{"compound": "NbSi2C3", "space_group": "I-4m2", "system": "Sb on the Nb site (Sb(Nb)), sublattice concentration 1/5", "method": "GGA-PBEsol", "unit-cell parameter a [Å]": 3.143, "c lattice constant [Å]": 14.15, "mean distance between the dopant and its 4 nearest neighbours [Å]": 2.161, "change in cell volume per atom [%]": 0.608}
{"compound": "Zr2CSi", "space_group": "Pmc21", "system": "neutral C antisite on the Si site (C(Si)), calculated in a cell of 32 atoms", "method": "r²SCAN", "largest atomic shift in the host crystal [Å]": 0.273}
{"compound": "ZrTiN", "space_group": "Cmmm", "method": "GGA-PBEsol", "lowest q = 0 optical phonon frequency ν_opt (minus sign if imaginary) [cm-1]": 74.66}
{"compound": "ZrSnS4", "space_group": "Imma", "method": "GGA-PBE", "arithmetic mean of the Voigt and Reuss shear moduli [GPa]": 22.30, "Young's modulus (Voigt–Reuss–Hill average) [GPa]": 55.47}
{"compound": "ordered In1.5Al0.5O3", "space_group": "R3", "system": "neutral In-site vacancy (V(In)) (site 2 of 3), calculated in a cell of 40 atoms", "method": "GGA-PBEsol", "average outward displacement of the defect's nearest neighbors [Å]": 0.169, "largest atomic shift in the host crystal [Å]": 0.356}
{"compound": "ordered Cd0.5Zn0.5Se", "space_group": "P3m1", "system": "(11-20) face, 4.1-Å-thick slab", "expt.": "bulk Cd0.5Zn0.5Se (alloy, F-43m): band gap 2.1 eV (experimental value quoted from Adachi's 2009 compilation)", "method": "HSE06@PBE", "calculated E_g [eV]": 3.3}
{"compound": "Cd3ZnS2Se2", "space_group": "Cm", "system": "(010) face, 6.2-Å-thick slab", "method": "GGA-PBEsol", "surface energy σ [J m⁻²]": 0.4}
{"compound": "CsNaF2", "space_group": "R-3m", "system": "(11-20) surface, 9.5 Å film", "method": "HSEsol", "calculated E_g [eV]": 6.0}
{"compound": "SnGe2Se3", "space_group": "Cm", "method": "LDA", "volume per atom [Å^3/atom]": 23}
{"compound": "NaLiAl2Se4", "space_group": "C2221", "system": "(010) surface, 9.6 Å film", "method": "r²SCAN+rVV10", "remark": "doubtful: it includes the strain energy of another functional's geometry", "surface energy σ [J m⁻²]": 1.1}
{"compound": "PtPdGe2", "space_group": "Pmc21", "method": "GGA-PBE", "volume per atom [Å^3/atom]": 17}
{"compound": "Co2Ag2SiGe3", "space_group": "Pm", "method": "r²SCAN+rVV10", "remark": "doubtful: it includes the strain energy of another functional's geometry", "E_form [eV/atom]": 0.1}
{"compound": "Sn2PtS3Se3", "system": "neutral S vacancy (site 1 of 3) in a sheet, 27-atom cell", "method": "HSE06@PBE", "calculated max. energy gap near E_F [eV]": 0.624, "calculated energy of the lowest unoccupied state relative to the highest occupied state [eV]": 0.624}
{"compound": "In4Ga3AlN8", "space_group": "P3m1", "system": "Pb on the In site (Pb(In)) (site 2 of 4), sublattice concentration 1/12", "method": "r²SCAN", "unit-cell parameter a [Å]": 3.357, "c lattice constant [Å]": 22.11, "mean distance between the dopant and its 4 nearest neighbours [Å]": 2.204, "change in cell volume per atom [%]": 0.931}
{"compound": "Ga3P2As", "space_group": "I-4m2", "system": "(100) face, 5.8-Å-thick slab", "method": "HSE06@PBE", "calculated lowest direct bandgap [eV]": 1.423}
{"compound": "Zr4NbC3N2", "space_group": "Imm2", "method": "PET-MAD-S 1.6 (machine-learned potential)", "volume per atom [Å^3/atom]": 12}
{"compound": "ordered Hf0.25Zr0.75O2", "space_group": "Pmm2", "system": "neutral O-site vacancy (V(O)) (site 6 of 6), 24-atom host supercell, chemical potentials taken from the elemental phases", "method": "GGA-PBEsol", "energy of formation [eV]": 6.0}
{"compound": "Y4AsO4Cl", "space_group": "P2/m", "system": "N on the O site (N(O)) (site 1 of 2), dopant: N, 25%", "method": "r²SCAN", "remark": "doubtful: the moment doesn't fit the electron count, so bands are partly filled on this k-mesh", "net spin magnetisation per cell [Bohr magnetons]": 0.667, "highest spin magnetic moment among all atomic sites [Bohr magnetons]": 0.238}
{"compound": "antifluorite Be2B", "system": "Si on the Be site (Si(Be)), sublattice concentration 1/32", "method": "r²SCAN", "remark": "doubtful: it includes the strain energy of another functional's geometry", "substitution energy E_sub [eV]": -1.1}
{"compound": "In6Se5S", "space_group": "Cm", "method": "rev-vdW-DF2", "E_form [eV/atom]": -0.5}
{"compound": "tetragonal γ-LiAlO2", "system": "(001) face, 6.3-Å-thick slab", "method": "PBE+D3(BJ)", "ionization potential (IP) [eV]": 6.3}
{"compound": "SnCuO2", "space_group": "P4mm", "system": "nanosheet, number of layers: 2", "method": "rVV10", "remark": "doubtful", "energy of cleavage [J m⁻²]": 0.4}
{"compound": "Hg2ZnS2Se", "space_group": "P3m1", "system": "(11-20) face, 8.3-Å-thick slab", "method": "r²SCAN+D3(BJ)-ATM", "conduction band minimum below the vacuum level [eV]": 4.6}
{"compound": "SnO", "space_group": "Pmn21", "system": "nanosheet, 1L", "expt.": "bulk SnO (P4/nmm): smallest direct gap 2.5 eV", "method": "rVV10", "calculated lowest direct bandgap [eV]": 2.885}